{"compound": "ordered Ba0.5Sr0.5AgSb0.25As0.75", "space_group": "No. 8", "method": "AM05", "remark": "doubtful: it includes the strain energy of another functional's geometry", "mixing energy relative to BaSrAg2Sb2 and BaSrAg2As2 in the P-3m1 structure [meV/atom]": 8.387}
{"compound": "ordered K0.5Rb1.5Se0.5Te0.5", "space_group": "No. 160", "method": "MACE-MPA-0 (machine-learned potential)", "E_form [eV atom⁻¹]": -1.04}
{"compound": "In4GeS3", "space_group": "I4/mmm", "system": "+2% uniaxial strain along [100]", "method": "DFT-PBEsol", "min. optical phonon freq. at Γ (imag. as negative) [cm⁻¹]": 38.35}
{"compound": "Mo3Ti", "space_group": "No. 71", "method": "DFT-r2SCAN", "volume per atom [A^3/atom]": 15.6}
{"compound": "rhombohedral lanthanum aluminum oxide", "system": "(0001) biaxial strain, ε_∥ = -4.5%, ε_⊥ = 0", "method": "DFT-r2SCAN", "min. optical phonon freq. at Γ (imag. as negative) [cm⁻¹]": 185.4, "average high-frequency dielectric constant": 4.465, "n_∞ (orientational average)": 2.113, "birefringence n_∥ − n_⊥ relative to the optic axis": -0.002, "measured": "unstrained LaAlO3 (R-3c): refractive index = 2 (at 1240 nm, spectroscopic ellipsometry); unstrained LaAlO3 (perovskite, R-3c): electronic permittivity = 4.51 (single crystal, FTIR reflectivity with factorized TO-LO fit)"}
{"compound": "Bi2Sb2SeSTe4", "space_group": "P2/m", "method": "r²SCAN+D3(BJ)", "electron effective mass [mₑ]": 0.10}
{"compound": "CaSb2SnO6", "space_group": "No. 146", "system": "+0.75% [1-100]/[0001] shear strain", "method": "DFT-r2SCAN", "remark": "doubtful", "ΔE vs. the undeformed cell [meV/atom]": 0.060, "stress in shear [GPa]": 0.154}
{"compound": "MoW3", "space_group": "P4/mmm", "method": "DFT-HSE06", "volume per atom [A^3/atom]": 15.7}
{"compound": "cubic double perovskite InKCs2Cl6", "method": "r²SCAN0", "calculated VBM–CBM gap [eV]": 6.35}
{"compound": "V3Ta2", "space_group": "No. 69", "method": "AM05", "DOS near E_F (about ±0.2 eV) [states/eV per atom]": 1.385}
{"compound": "rhombohedral lanthanum iron oxide", "method": "DFT (LDA)", "remark": "doubtful: it includes the strain energy of another functional's geometry", "E_form [eV atom⁻¹]": -2.65, "measured": "LaFeO3 (Pnma): formation enthalpy = -1374 kJ/mol (298 K)"}
{"compound": "AuHf5", "space_group": "No. 65", "method": "DFT-r2SCAN", "DOS near E_F (about ±0.2 eV) [states/eV per atom]": 1.077}
{"compound": "MgCoO2", "space_group": "P4/mmm", "method": "MACE-MPA-0 (machine-learned potential)", "remark": "not the ground state", "Voigt–Reuss–Hill shear modulus [GPa]": 76.00, "E_Hill [GPa]": 192.9, "elastic modulus C11 [GPa]": 249.1, "elastic modulus C12 [GPa]": 65.41, "elastic modulus C13 [GPa]": 97.97, "elastic modulus C33 [GPa]": 231.9}
{"compound": "BaPdCdGa", "space_group": "R3m", "system": "-1% uniaxial strain along [0001]", "method": "DFT-PBEsol", "DOS near E_F (about ±0.2 eV) [states/eV per atom]": 0.606, "Fermi velocity averaged over the Fermi surface [10⁵ m/s]": 4.746, "ΔE vs. the undeformed cell [meV/atom]": 0.392, "uniaxial tensile stress (negative in compression) [GPa]": -0.418}
{"compound": "Pt3BiIn6", "space_group": "No. 8", "method": "DFT-r2SCAN", "ρ [g cm⁻³]": 10.20, "mean NN distance [Å]": 2.719, "mean Bi–neighbor distance (7 nearest neighbors) [Å]": 3.219, "mean Pt–neighbor distance (7 nearest neighbors) [Å]": 2.790}
{"compound": "wurtzite BeO", "space_group": "P63mc", "system": "-0.75% uniaxial strain along [0001]", "method": "B3PW91", "calculated VBM–CBM gap [eV]": 9.87, "measured": "unstrained BeO (P63mc): band gap = 10.5 eV"}
{"compound": "Sc3InBi2O4", "space_group": "Amm2", "method": "SevenNet-0 (machine-learned potential)", "volume per atom [A^3/atom]": 19.1}
{"compound": "Sn3Se4Te2", "space_group": "No. 164", "method": "r²SCAN+rVV10", "volume per atom [A^3/atom]": 28.3}
{"compound": "ordered Cd0.5Mg0.5S0.5Se0.5", "space_group": "No. 115", "method": "AM05", "calculated direct band gap [eV]": 1.727}
{"compound": "ordered Hf1.5Ti0.5Rh", "space_group": "No. 99", "method": "DFT-r2SCAN", "DOS near E_F (about ±0.4 eV) [states/eV per atom]": 0.716, "highest zone-center phonon frequency of the computed cell [cm⁻¹]": 266.1}
{"compound": "BaCaAg2As2", "space_group": "P-3m1", "system": "-2% biaxial strain in the (11-20) plane", "method": "DFT-HSE06", "volume per atom [A^3/atom]": 24.3}
{"compound": "PbSn3Co2", "space_group": "No. 42", "system": "at 8 gigapascals", "method": "DFT-HSE06", "min. optical phonon freq. at Γ (imag. as negative) [cm⁻¹]": 104.4}
{"compound": "ZrTiMo", "space_group": "I4mm", "method": "MACE-MPA-0 (machine-learned potential)", "min. optical phonon freq. at Γ (imag. as negative) [cm⁻¹]": 119.3}
{"compound": "cubic perovskite SrFeO3", "space_group": "Pm-3m", "system": "+4.5% uniaxial strain along [001], other dimensions held", "method": "DFT-PBEsol", "remark": "without LO-TO splitting", "ω_max(Γ) [cm⁻¹]": 515, "measured": "unstrained SrFeO3 (cubic perovskite, Pm-3m): highest zone-centre phonon = 559 cm⁻¹ (300 K, far-infrared ellipsometry)"}
{"compound": "InGaB2As4", "space_group": "Amm2", "method": "DFT-r2SCAN", "remark": "without LO-TO splitting", "ω_max(Γ) [cm⁻¹]": 601}
{"compound": "AlPdMg2", "space_group": "No. 194", "method": "DFT-r2SCAN", "DOS near E_F (about ±0.2 eV) [states/eV per atom]": 0.303}
{"compound": "chalcopyrite CGSe", "method": "r²SCAN+D3(BJ)-ATM", "calculated VBM–CBM gap [eV]": 0.62, "measured": "band gap = 1.68 eV (bulk)"}
{"compound": "CdPb4S3Se2", "space_group": "No. 107", "system": "under biaxial strain of +1.5% in the (110) plane", "method": "DFT-r2SCAN", "calculated direct band gap [eV]": 0.982}
{"compound": "ZrCdGa2", "space_group": "P4/mmm", "method": "DFT-PBEsol", "compression modulus [GPa]": 105}
{"compound": "delafossite AgAlO2", "space_group": "R-3m", "method": "PBEsol+D3(BJ)", "calculated VBM–CBM gap [eV]": 1.48, "measured": "optical gap = 3.6 eV (powder, diffuse reflectance)"}
{"compound": "AuTi2H2", "space_group": "No. 139", "method": "DFT-r2SCAN", "volume per atom [A^3/atom]": 10.9}
{"compound": "Ca6GeO8", "space_group": "Fm-3m", "system": "on the lattice of Sr6GeO8", "method": "DFT-r2SCAN", "mean NN distance [Å]": 2.285, "average nearest-neighbor distance at the 6-coordinate Ca site [Å]": 2.540}